Calculated properties

We ran r2SCAN+U on Sr2CoGe2O7 in P-42_1m (remark: without LO-TO splitting) and found that its ω_max(Γ) is 852 cm^-1. We ran r2SCAN meta-GGA on Ag2SiO3 in P2_12_12_1 (remark: without LO-TO splitting) and found that its ω_max(Γ) is 998 cm^-1. We ran r2SCANh on Cu2ZnGeSe2S2 in Pmn2_1 (remark: without LO-TO splitting) and found that its ω_max(Γ) is 377 cm^-1. We ran r2SCAN+U on CdNi2TeO6 in R3 (remark: without LO-TO splitting) and found that its ω_max(Γ) is 686 cm^-1. We ran HSEsol on SrSn3Se4 in R3m (remark: without LO-TO splitting) and found that its ω_max(Γ) is 172 cm^-1. When Ruddlesden-Popper Ba2SnO4 in I4/mmm is calculated with r2SCAN0 (remark: without LO-TO splitting), the ω_max(Γ) is 634 cm^-1. When MgO in Fm-3m is calculated with r2SCAN meta-GGA (remark: without LO-TO splitting), the ω_max(Γ) is 399 cm^-1. Experiment gives it a highest zone-centre phonon of 396 cm⁻¹ (rocksalt, single crystal, 300 K, infrared spectroscopic ellipsometry). We ran r2SCAN meta-GGA on HfO2 in P4_2/nmc (remark: without LO-TO splitting) and found that its ω_max(Γ) is 676 cm^-1. Experimentally, HfO2 (P21/c) has a highest zone-centre phonon of 773 cm⁻¹ (Raman scattering).